DFT results

Ti6Sn2O in I4/mmm; r2SCAN meta-GGA; atomic volume 16.2 A^3/atom
LiNdCu₂O₄ in No. 131; r2SCAN meta-GGA (remark: 4f moments left out); largest local moment 0.55 μB; J_s 0.00 T; ferromagnetic stabilization energy relative to the lowest competing magnetic order -51 meV per magnetic atom
Cu3CdSbS5 in P3; r2SCAN+rVV10; magnetic moment 0.00 μB per atom
Ni₂HfO₅ in No. 58; r2SCAN+U; largest local moment 1.62 μB; J_s 0.00 T; ferromagnetic stabilization energy relative to the lowest competing magnetic order -7 meV per magnetic atom
ScAl₄Bi₄ in No. 6, spin polarization neglected; r2SCAN+rVV10; enthalpy of formation -0.17 eV per atom
MnO₃ in No. 40, double counting: following, bands: pbesol, kelvin: 600; PBEsol+DMFT at 600 K, paramagnetic; DMFT gap in the paramagnetic phase 0.0 eV; m*/m_band (DMFT) 1.78; γ_DMFT per f.u. 7.9 mJ/(mol K²); maximum persistent local moment μ_loc (one Cartesian component, paramagnetic DMFT) 0.51 μB; largest instantaneous local magnetic moment along one axis from DMFT 1.83 μB
Cs2PtI4Cl2 in C2/m; derived from r2SCAN and from the RPA on the volume (on r2SCAN's orbitals); relative shrinkage in the random-phase approximation (RPA) 4.3 %
BiCoGeO₅ in No. 14; r2SCAN+U+rVV10; atomic volume 13.2 A^3/atom
La₂PtBiSb in No. 187; r2SCAN+D4; crystal density 8.72 g cm⁻³; ΔE vs. competing phases 151 meV atom⁻¹; D(E_F) 0.02 per eV per atom
LiMnO₂ in No. 14; r2SCANh; largest local moment 3.32 μB; J_s 0.00 T; ferromagnetic stabilization energy relative to the lowest competing magnetic order -28 meV per magnetic atom [lab value: LiMnO2 (Pmmn): ordered moment = 3.69 μB (for Mn, at 11 K, by neutron diffraction, on a powder)]
Bi₂WTe₅ in No. 166; r2SCAN+rVV10; calculated energy gap 0.00 eV
Fe₈Ge₂Si₉ in No. 116; r2SCAN meta-GGA; atomic volume 12.7 A^3/atom